TiGe (P4/mmm); DFT-HSE06; average DOS within approximately ±0.2 eV of the Fermi level: 0.394 states/eV per atom; ⟨vF⟩: 5.092 10⁵ m/s
ScSiIO6 (P312); DFT-HSE06; computed minimum direct band gap: 2.619 eV; median of the energy distribution of optical transitions: 5.986 eV
Zr2TiV6Mn3 (Immm), -1% axial strain in the [001] direction; MACE-MPA-0 (machine-learned potential); mean atomic volume: 14 A^3/atom
antiperovskite Ba3SnO (Pm-3m), -1.5% axial strain in the [001] direction; DFT-PBEsol (remark: without LO-TO splitting); highest phonon wavenumber at q = 0 (without LO–TO splitting): 192 1/cm
ordered Ta0.5Nb0.5B2 (Cmmm); DFT-PBEsol; average DOS within approximately ±0.4 eV of the Fermi level: 0.311 states/eV per atom; GH: 212.8 GPa; VRH-averaged elastic modulus E: 519.8 GPa; maximum phonon frequency at Γ (simulation cell): 805.0 1/cm; energy relative to the P6/mmm ordering: -0.406 meV per atom; Poisson's ratio (Hill): 0.221
MgMnSe2 (P4/mmm), under 2.5 GPa pressure; DFT-HSE06 (remark: not the ground state); maximum local spin moment: 4.658 μB
Ti2CuAl2 (I4mm), biaxially strained by -1% in the (001) plane; DFT-r2SCAN; relative change in the (001) interplanar spacing: 1.241 %
SrH2 (P63/mmc); SCAN; formation enthalpy: -0.6 eV per atom [lab value: SrH2 (Pnma): formation enthalpy = -0.623 eV/atom (298.15 K)]
MgSc2Fe (P4/mmm), biaxially strained by -2% in the (001) plane; revTPSS; ΔE vs. the undeformed cell: 8.701 meV per atom; ⟨σ∥⟩ (tension positive): -3.279 GPa
FeMnNi3 (Cmcm), under 7.5 GPa pressure; MEAM (force field) (remark: doubtful: it relaxed to a cell whose proportions differ from the given one's by over 8%); mean atomic volume: 11 A^3/atom
Mo2C (P-31m); DFT (LDA); average DOS within approximately ±0.2 eV of the Fermi level: 0.662 states/eV per atom
Li2SiO3 (Cmc21), +1.2% uniaxial strain along [010]; DFT-PBEsol; a: 9.366 Å; lattice parameter b: 5.447 Å; lattice parameter c: 4.652 Å; crystal density: 2.518 g cm⁻³; mean nearest-neighbour distance: 1.728 Å; shortest O–neighbor distance in the first coordination shell: 1.606 Å [lab value: Li2SiO3 (Cmc21): a = 9.36, b = 5.395, c = 4.675 Å (diffraction, on the paper's own axes); unstrained Li2SiO3 (Cmc21): density = 2.48 g/cm³]
21H-SiC, biaxially strained by -2% in the (0001) plane; DFT-HSE06; computed minimum direct band gap: 3.690 eV; ΔE vs. the undeformed cell: 16.91 meV per atom; ⟨σ∥⟩ (tension positive): -13.68 GPa [lab value: unstrained SiC (cubic, F-43m): smallest direct gap = 6.0 eV (300 K)]
Zn7Se5Te2 (R3m); Stillinger-Weber (force field); GH: 32.15 GPa; VRH-averaged elastic modulus E: 84.62 GPa; single-crystal elastic constant C11: 141.7 GPa; single-crystal elastic constant C12: 64.09 GPa; single-crystal elastic constant C13: 46.08 GPa; single-crystal elastic constant C33: 105.7 GPa
USi3 (Pm-3m); DFT-r2SCAN; mean atomic volume: 16 A^3/atom [lab value: volume = 16.44 Å³/atom (diffraction)]
In5AlAs6 (P3m1); DFT-r2SCAN; computed minimum direct band gap: 0.353 eV
C7H7NO2S4 (P2_1/c), under 1 GPa pressure; HSE06+D3; mean atomic volume: 11 A^3/atom [lab value: C7H7NO2S4 (P21/c) at ambient pressure: volume = 11.97 Å³/atom (100 K, diffraction)]
Mn2CuPb (F-43m); DFT-r2SCAN; mean atomic volume: 17 A^3/atom
Na2AuGaF6 (C2/m); optB88-vdW; computed band gap: 2.7 eV
NbWMoSe6 (P3m1); HSEsol+SOC; average DOS within approximately ±0.2 eV of the Fermi level: 0.241 states/eV per atom
WP (I4_1md); DFT-r2SCAN; a: 3.220 Å; lattice parameter c: 11.17 Å; crystal density: 12.32 g cm⁻³; mean nearest-neighbour distance: 2.456 Å [lab value: WP (MnP type, Pnma): density = 12.06 g/cm³ (direct density measurement)]
C4H12I4N2 (P-1); DFT-r2SCAN (remark: without LO-TO splitting); highest phonon wavenumber at q = 0 (without LO–TO splitting): 3237 1/cm
YLu2TaO7 (Cmcm); DFT-r2SCAN; computed minimum direct band gap: 3.763 eV
NpPSe (P4/nmm); DFT-PBEsol; total magnetic moment per atom: 1.1 μ_B/atom